Hf3VSSe7, sheet by GGA-PBEsol -> DOS near E_F (about ±0.2 eV) 0.436 states/eV per atom, spin polarisation in the vicinity of the Fermi level 80.22 %, highest spin moment of any atom 1.105 μB
spinel CdAl2S4 in Fd-3m by PBEsol+D3 -> effective mass of electrons 0.45 m_e
cubic Li3Bi in Fm-3m, -2.25% uniaxial strain along [111] by PBE+D3(BJ) -> strain energy per atom 2.955 meV atom⁻¹, uniaxial stress (+ tensile, − compressive) -2.454 GPa
α-Ga4GeO8, applied [010]–[001] shear of +2.25% by r2SCAN meta-GGA -> harmonic average of the effective mass of holes over crystal directions 3.175 m_e, strain energy per atom 1.592 meV atom⁻¹, σ_shear 2.056 GPa
Ca6SiGeN2 in Fm-3m, No. 225 by SCAN -> DOS near E_F (about ±0.2 eV) 0.768 states/eV per atom
RbKAu6S4 in Cm, No. 8, [001] axis strained uniaxially by -2.25% by GGA-PBE -> calculated lowest direct bandgap 1.468 eV
TiCoNi2Al2 in Amm2, No. 38 by r2SCAN meta-GGA -> largest Ti–ligand distance in the first coordination shell 3.115 Å
RhIr5Al6 in P4/mmm, No. 123, in the unit cell of RhCo5Al6 by DFT-LDA -> DOS near E_F (about ±0.4 eV) 0.174 states/eV per atom
VB in Fm-3m, No. 225, [110] axis strained uniaxially by -2.25% by GGA-PBEsol (remark: doubtful: it includes the strain energy of another functional's geometry) -> strain energy per atom 9.789 meV atom⁻¹
perovskite GdScO3, under biaxial strain of +1% in the (001) plane by GGA-PBE -> lattice constant a 5.841 Å, unit-cell parameter b 8.105 Å, lattice parameter c 5.472 Å, ρ_calc 6.415 g/cc, average nearest-neighbor distance ⟨d_NN⟩ 2.148 Å, minimum first-shell distance around Gd 2.270 Å; vs experiment: GdScO3 (orthorhombic perovskite, Pnma): a = 5.745, b = 7.931, c = 5.481 Å (Pnma setting, powder X-ray diffraction, on the paper's own axes); unstrained GdScO3 (perovskite, Pnma): density = 6.638 g/cm³ (from unit-cell volume)
Li2AuSn in F-43m by r2SCAN meta-GGA -> lattice constant a 6.475 Å, ρ_calc 8.063 g/cc, average nearest-neighbor distance ⟨d_NN⟩ 2.804 Å; vs experiment: a = 6.438 Å (diffraction)
In4GaP3Sb2 in Cm, No. 8 by GGA-PBEsol -> formation energy per atom -0.1 eV per atom
InAlN2 in P4/mmm, No. 123 by GGA-PBEsol -> G_Hill 136.7 GPa, Hill Young's modulus E_H 337.4 GPa, c11 421.7 GPa, c12 64.85 GPa, c13 148.2 GPa
HGaO2 in Pnnm, No. 58 by DFT-LDA -> calculated lowest direct bandgap 3.612 eV; vs experiment: HGaO2 (α, orthorhombic, Pnma): optical gap = 5.27 eV (direct allowed, sol-gel film on quartz annealed at 300 C, UV-VIS absorption)
BaB2ZrO6 in R-3, No. 148 by GGA-PBEsol -> mean atomic volume 13 Å³ per atom; vs experiment: BaB2ZrO6 (R3c): volume = 13.07 Å³/atom (diffraction)
SnSi3C2Ge2 in P3m1 by TPSS -> calculated band gap E_g 0.0 eV
YScO3 in P63/mmc, -0.8% uniaxial strain along [1-100] by GGA-PBE -> lattice constant a 3.563 Å, lattice parameter c 12.42 Å, ρ_calc 4.399 g/cc, average nearest-neighbor distance ⟨d_NN⟩ 2.115 Å, minimum first-shell distance around O 2.059 Å, largest O–ligand distance in the first coordination shell 2.307 Å; vs experiment: unstrained YScO3 (perovskite, Pnma): density = 4.931 g/cm³ (from unit-cell volume)
Zr2TiPtSi4 in Pm, +1% biaxial strain in the (001) plane by r2SCAN meta-GGA (remark: doubtful) -> minimum first-shell distance around Pt 2.402 Å
tetragonal ZrOS in P4/nmm, +3% uniaxial strain along [110], other dimensions held by GW (G0W0@PBE) -> calculated band gap E_g 1.7 eV
Mg2ZnSTe2 in P3m1, No. 156 by GGA-PBE -> effective mass of electrons 0.16 m_e
LiNbO3 in P21/c, +3% uniaxial strain along [010] by PET-MAD-S 1.6 (machine-learned potential) -> strain energy per atom 3.327 meV atom⁻¹, uniaxial stress (+ tensile, − compressive) 3.168 GPa
KCo2In9 in P6/mmm, No. 191, under biaxial strain of -1.5% in the (10-10) plane by GGA-PBEsol -> calculated band gap E_g 0.0 eV
HfTa2ZrSi4 in Pmm2, -2% biaxial strain in the (001) plane by r2SCAN meta-GGA (remark: doubtful) -> strain energy per atom 5.606 meV atom⁻¹
Zr3TiO6Se2 in Pm, No. 6 by r2SCAN meta-GGA (remark: doubtful) -> harmonic average of the effective mass of holes over crystal directions 0.612 m_e